Calculated properties

DFT-r2SCAN run on Cr2Be3Si (P63/mmc), NSP calculation finished: calculated band gap = 0.0 eV
DFT-HSE06 run on SrCaPd (Pnma) finished: calculated band gap = 0.0 eV
HSE06+D3 run on Lu2Po2Te (R-3m) finished: calculated band gap = 0.8 eV
DFT-HSE06 run on Rb2LiAgCl4 (I-42d) finished: calculated band gap = 5.0 eV
DFT-HSE06 run on cesium cadmium tribromide (I4/mcm) finished: calculated band gap = 1.9 eV [observed: CsCdBr3 (P63/mmc): optical gap = 4.1 eV (experimental value quoted from earlier work)]
DFT-r2SCAN run on LuOs2Be3 (P6/mmm) finished: calculated band gap = 0.0 eV
DD-RSH-CAM with spin-orbit coupling run on indium monoiodide (Cmcm) finished: calculated band gap = 1.4 eV
r2SCAN+U run on CrWCl4F2 (P4/m) finished: calculated band gap = 1.0 eV
DFT-HSE06 run on γ-calcium orthosilicate finished: calculated band gap = 5.9 eV
DFT-HSE06 run on magnesium indium selenide (P21/m) finished: calculated band gap = 1.8 eV
r2SCAN+U run on RuVO2F6 (P1) finished: calculated band gap = 0.0 eV
DD-RSH-CAM with spin-orbit coupling run on Li2SrCaH6 (Fm-3m) finished: calculated band gap = 3.3 eV